Calculated properties

r2SCAN run on Ba2MgCdZn2Se6 in C2/m, +1.6% biaxial strain parallel to (010), zero out-of-plane strain (remark: without LO-TO splitting) finished: highest optical phonon frequency at Γ = 235 1/cm
HSE06 run on BaCaZn2Si2 in P-3m1 (remark: without LO-TO splitting) finished: highest optical phonon frequency at Γ = 294 1/cm
HSE06 run on NiCu in Pm-3m (remark: without LO-TO splitting) finished: highest optical phonon frequency at Γ = 263 1/cm
PET-OMat-S+D3(BJ) (machine-learned potential) run on VAsO5 in P4/nmm, constrained to the VPO5 lattice (remark: without LO-TO splitting) finished: highest optical phonon frequency at Γ = 990 1/cm
PBEsol run on PdAuAgCu in I-4m2 (remark: without LO-TO splitting) finished: highest optical phonon frequency at Γ = 210 1/cm
r2SCAN run on defect chalcopyrite MnGa2Se4, -2.4% equibiaxial strain in (001) (remark: without LO-TO splitting) finished: highest optical phonon frequency at Γ = 255 1/cm [experimental value: unstrained MnGa2Se4 (I-4): highest zone-centre phonon 255.3 cm⁻¹ (single crystal, 295 K, polarised Raman)]
r2SCAN run on MgCd5Se4Te2 in P31m (remark: without LO-TO splitting) finished: highest optical phonon frequency at Γ = 261 1/cm
PBEsol run on Ba2TlTaO6 in Fm-3m, uniaxial strain ε = +0.8% along [001] (remark: without LO-TO splitting) finished: highest optical phonon frequency at Γ = 798 1/cm
SevenNet-0 (machine-learned potential) run on LaAg2InO4 in P-3m1 (remark: without LO-TO splitting) finished: highest optical phonon frequency at Γ = 590 1/cm
HSE06 run on Ta2Co in I4/mcm, -1% equibiaxial strain in (001) (remark: without LO-TO splitting) finished: highest optical phonon frequency at Γ = 325 1/cm
rVV10 run on ClF in P21/c, pressure: 1.5 GPa (remark: without LO-TO splitting) finished: highest optical phonon frequency at Γ = 608 1/cm
PBEsol run on Cd3ZnS3Te in Pm, -0.5% equibiaxial strain in (010) (remark: without LO-TO splitting) finished: highest optical phonon frequency at Γ = 304 1/cm